Computed values

When RbRhTe2 [P-3m1] is calculated with a thermal average over PBEsol's bands (fitted to HSE06's, with spin-orbit coupling), the HSE06 conductivity effective mass of electrons is 0.305 mₑ. As measured, HgTe (F-43m) has a volume of 33.85 Å³/atom (diffraction). When cinnabar mercury telluride [No. 152] is calculated with r2SCAN meta-GGA, the V/N is 33 Å^3/atom.